Calculated properties

Compound  Space group  Functional  Result  measured
Sr4Se3S  R-3m  r2SCAN+rVV10  bulk modulus 48 GPa  -
Ti8PdSn2  C2/m  r²SCAN  resistivity times mean free path along worst axis 42.6 ×10⁻¹⁶ Ω m²  -
GdMnTeO6  C2/c  r2SCAN+U  magnetisation 1.12 T  -
Mn2Pd5Pt2  P-1  r²SCAN  net magnetic moment 0.00 μB per atom  -
Ti3Al  P63/mmc  r²SCAN  wavelength (dip in reflectance) 670 nm; reflectance (dip in reflectance) 53 %  -
Li2AgCuBr4  Pmn21  r2SCAN+rVV10  volume 25.0 Å³ per atom  -
CaMg3SiN4  I41/a  r²SCAN  volume 12.1 Å³ per atom  volume 12.18 Å³/atom (293 K, diffraction)
NaNi(SO4)2  P-3  r2SCAN+U  formation energy -1.52 eV per atom  -
Ac2MnScO6  P4/mmm  r2SCAN+U  net magnetic moment 0.40 μB per atom  -
CaYIn2  Fm-3m  r²SCAN  interband ε2 (3 eV) 9.6; interband ε2 (5 eV) 7.0  -
Y2NiRh4As3  P-4m2  r²SCAN  states at the Fermi level 0.50 per eV per atom  -
Sc3Cu2Ga  P4/mmm  r²SCAN  electrons per atom (filled shells, Ga 4p) 2.6; band centre from the Fermi level (filled shells, Ga 4p) -2.46 eV  -